Calculated properties

monoclinic SnSi₂CGe₂ [Cm, #8] ((001) in-plane biaxial strain of +1.2%) was studied in r²SCAN (remark: doubtful), where its electronic density of states near the Fermi level (within about 0.2 eV) equals 0.108 states/eV per atom. NaCl-type YBi was studied in LDA, where its electronic density of states near the Fermi level (within about 0.2 eV) equals 0.151 states/eV per atom, its mean magnitude of the group velocity on the Fermi surface equals 7.774 10⁵ m/s, its polarization-averaged intraband plasma energy equals 2.758 eV and its mean ρ0 × λ over crystal directions equals 49.62 10⁻¹⁶ Ω m². SrFeO2 [P4/mmm] (on the lattice of CaFeO2) was studied in PBEsol, where its electronic density of states near the Fermi level (within about 0.2 eV) equals 0.458 states/eV per atom, its mean magnitude of the group velocity on the Fermi surface equals 3.585 10⁵ m/s, its spin polarization near the Fermi level equals -60.90 % and its maximum spin magnetic moment on a single atom equals 2.781 Bohr magnetons. As measured, SrFeO2 (P4/mmm) has an ordered moment of 3.6 μB (for Fe, at 10 K, by neutron diffraction, on a powder). tetragonal La₂FeAlO₆ [P4/mmm, #123] was studied in rev-vdW-DF2, where its electronic density of states near the Fermi level (within about 0.2 eV) equals 0.258 states/eV per atom, its spin polarization near the Fermi level equals -59.63 % and its maximum spin magnetic moment on a single atom equals 1.998 Bohr magnetons. hexagonal Pd₂AuAgZn₂ [P6̄m2, #187] was studied in RPBE, where its electronic density of states near the Fermi level (within about 0.2 eV) equals 0.279 states/eV per atom. Within r²SCAN, InBAs2 [R3m] is found to have an electronic density of states near the Fermi level (within about 0.2 eV) of 0.049 states/eV per atom. hexagonal NbN [P6₃mc, #186] (pressure: 9 GPa) was studied in BLYP, where its electronic density of states near the Fermi level (within about 0.2 eV) equals 0.304 states/eV per atom and its mean magnitude of the group velocity on the Fermi surface equals 3.165 10⁵ m/s. Within MS2, Cr3Si [Fm-3m] (+3% biaxial strain in the (110) plane, other dimensions held) (remark: doubtful) is found to have an electronic density of states near the Fermi level (within about 0.2 eV) of 0.429 states/eV per atom, a mean magnitude of the group velocity on the Fermi surface of 3.057 10⁵ m/s, a spin polarization near the Fermi level of -97.79 %, a maximum spin magnetic moment on a single atom of 1.773 Bohr magnetons, an E_strain of 29.65 meV atom⁻¹ and a direction-averaged in-plane stress σip (positive for tension) of 12.81 GPa. Within PBEsol, cubic TiCo [Pm3̄m, #221] is found to have an electronic density of states near the Fermi level (within about 0.2 eV) of 1.146 states/eV per atom, a mean magnitude of the group velocity on the Fermi surface of 3.211 10⁵ m/s, a spin polarization near the Fermi level of 9.78 % and a maximum spin magnetic moment on a single atom of 0.727 Bohr magnetons. Within vdW-DF-cx, tetragonal GeBiGaS₄ [I4̄m2, #119] (pressure: 1.5 GPa) is found to have an electronic density of states near the Fermi level (within about 0.2 eV) of 0.122 states/eV per atom. cubic MnNi₃ [Pm3̄m, #221] was studied in LDA, where its electronic density of states near the Fermi level (within about 0.2 eV) equals 1.226 states/eV per atom, its mean magnitude of the group velocity on the Fermi surface equals 2.218 10⁵ m/s, its spin polarization near the Fermi level equals 20.52 % and its maximum spin magnetic moment on a single atom equals 2.723 Bohr magnetons. In experiments on it, the ordered moment is 3.18 μB (for Mn, ordered alloy, average Mn moment). rhombohedral CoCuSi₄ [R3̄m, #166] was studied in PBEsol, where its electronic density of states near the Fermi level (within about 0.2 eV) equals 0.274 states/eV per atom. trigonal AgCuIn [P3m1, #156] was studied in PBE, where its electronic density of states near the Fermi level (within about 0.2 eV) equals 0.278 states/eV per atom and its mean magnitude of the group velocity on the Fermi surface equals 10.54 10⁵ m/s. B2 RuAl [Pm-3m] was studied in PBE, where its electronic density of states near the Fermi level (within about 0.2 eV) equals 0.813 states/eV per atom, its mean magnitude of the group velocity on the Fermi surface equals 5.455 10⁵ m/s, its polarization-averaged intraband plasma energy equals 7.648 eV and its mean ρ0 × λ over crystal directions equals 5.698 10⁻¹⁶ Ω m². Within revTPSS, tetragonal HfTa₂Nb₂N₅ [I4mm, #107] ((001) in-plane biaxial strain of +1.6%) (remark: doubtful) is found to have an electronic density of states near the Fermi level (within about 0.2 eV) of 0.386 states/eV per atom. Within PBEsol, rock-salt YAs [Fm-3m] (at 3 GPa) is found to have an electronic density of states near the Fermi level (within about 0.2 eV) of 0.118 states/eV per atom. trigonal CuZnS₂ [P3m1, #156] (biaxially strained by +3% in the (0001) plane, cell otherwise fixed) was studied in WC, where its electronic density of states near the Fermi level (within about 0.2 eV) equals 0.507 states/eV per atom and its mean magnitude of the group velocity on the Fermi surface equals 3.684 10⁵ m/s. Within WC, Ca3Hf3Sn2C2 [P-4m2] is found to have an electronic density of states near the Fermi level (within about 0.2 eV) of 0.535 states/eV per atom. Within PBEsol, tetragonal Ti₃Ta₂Rh₄Cu [P4mm, #99] is found to have an electronic density of states near the Fermi level (within about 0.2 eV) of 1.033 states/eV per atom. cubic ReNiP [F4̄3m, #216] was studied in PBEsol, where its electronic density of states near the Fermi level (within about 0.2 eV) equals 1.039 states/eV per atom and its mean magnitude of the group velocity on the Fermi surface equals 2.142 10⁵ m/s. Within LDA, B1 GaP is found to have an electronic density of states near the Fermi level (within about 0.2 eV) of 0.552 states/eV per atom and a mean magnitude of the group velocity on the Fermi surface of 8.227 10⁵ m/s. Within r2SCAN+D3(BJ), B2 AgMg [Pm-3m] is found to have an electronic density of states near the Fermi level (within about 0.2 eV) of 0.260 states/eV per atom and a mean magnitude of the group velocity on the Fermi surface of 13.83 10⁵ m/s. Within PBEsol, orthorhombic Ni₅Ga₃ [Cmmm, #65] (+1% uniaxial strain parallel to [001]) is found to have an electronic density of states near the Fermi level (within about 0.2 eV) of 0.485 states/eV per atom, an E_strain of 0.562 meV atom⁻¹ and a uniaxial stress (+ tensile, − compressive) of 1.560 GPa. Within rev-vdW-DF2, Ti2Nb3Mo3 [Pmm2] (-1.2% biaxial strain in the (010) plane) is found to have an electronic density of states near the Fermi level (within about 0.2 eV) of 1.167 states/eV per atom.